Mg₂CaSe₂S in Imm2 / r2SCAN / theoretical VBM–CBM gap 3.18 eV
CaP₂N₄ in Cc / HSE06 / theoretical VBM–CBM gap 5.00 eV
chalcopyrite zinc tin arsenide, under biaxial strain of -0.5% in the (001) plane / GW (G0W0 from HSE06) / theoretical VBM–CBM gap 0.79 eV; vs expt.: unstrained ZnSnAs2 (chalcopyrite, I-42d): band gap = 0.73 eV (at Γ)
Al₄InSbAs₄ in Imm2 / MS-B86bl / theoretical VBM–CBM gap 1.19 eV
VSiO₂ in R3̄m / LDA+U / theoretical VBM–CBM gap 0.00 eV
1T-palladium diselenide, at 5 GPa / LDA / theoretical VBM–CBM gap 0.00 eV; vs expt.: PdSe2 (Pbca) at ambient pressure: band gap = 0.4 eV (powder, resistivity)
ordered Mg₀.₇₅Hg₀.₂₅Te in P4̄3m / HSE06 / theoretical VBM–CBM gap 1.96 eV
PtZrHfSe₆ in Cm / evGW0@r2SCAN / theoretical VBM–CBM gap 1.38 eV
In5NP3As in Imm2 / r2SCAN-L (remark: doubtful: the gap is so narrow that the bands may be crossed or inverted) / theoretical VBM–CBM gap 0.08 eV
AgYSSe in Cmm2, +2.25% axial strain in the [010] direction / r2SCAN / theoretical VBM–CBM gap 1.28 eV
Ni₄HgCa in F4̄3m / r2SCAN / theoretical VBM–CBM gap 0.00 eV
Sr₂Ge₄Sb₃As in Cm / HSE06 / theoretical VBM–CBM gap 0.27 eV